DFT results

Calculations on the Ag3STe2(132) surface (Cmcm, #63) with r²SCAN+rVV10 yield a work function of 5.46 eV. Calculations on the IrNa2Sr6(211) surface (Fm-3m, #225) with r2SCAN yield a work function of 2.59 eV. Calculations on the Er2Ge4Zn(100) surface (Amm2, #38) with r²SCAN+rVV10 yield a work function of 4.32 eV. Calculations on the Ac3N2(0001) surface (R-3m, #166) with r2SCAN yield a work function of 3.43 eV. With r2SCAN, we obtain for the O4PtSn(010) surface (Cmmm, #65) a work function of 6.24 eV. Calculations on the AlHf4P(111) surface (I422, #97) with r2SCAN yield a work function of 3.91 eV. Calculations on the (112) surface of Sc4ZrN5 (I4/mmm) with r2SCAN yield a work function of 2.34 eV. With r2SCAN, we obtain for the OsTe2Th3(021) surface (C2/m, #12) a work function of 3.43 eV. Calculations on the fcc Rh(111) surface with r2SCAN yield a work function of 5.14 eV. When it is measured, the work function is 5.46 eV (single crystal, (111) face, recommended value from a review of measurements). With r²SCAN+rVV10, we obtain for the (101) surface of Sc5GeSe5 (C2/m) a work function of 3.86 eV. Calculations on the Fe3Mn2(112) surface (C2/c, #15) with r2SCAN yield a work function of 4.17 eV. With PBEsol, we obtain for the (0001) surface of TaCo3Ga2 (P-3m1) a work function of 4.45 eV. Calculations on the (01-12) surface of Zr5In2C3 (R-3m) with r2SCAN yield a work function of 3.61 eV. Calculations on the ordered ScMg0.5Zn1.5(11-20) surface (P-3m1, #164) with r2SCAN yield a work function of 4.00 eV. Calculations on the NbPd2(001) surface (Immm, #71) with r2SCAN yield a work function of 4.74 eV. Calculations on the (001) surface of TiCo4Ga3 (I4/mmm) with r2SCAN yield a work function of 4.42 eV.